Computed values

- BIBO (BiB3O6): SevenNet-0 (machine-learned potential) (remark: doubtful: it relaxed to a cell whose proportions differ from the given one's by over 8%) atomic volume 12.3 Å^3/atom; vs measured: volume 11.13 Å³/atom (diffraction)
- trigonal YScAu2Ge2 (space group P3m1, trigonal): PET-MAD-S 1.6 (machine-learned potential) atomic volume 19.8 Å^3/atom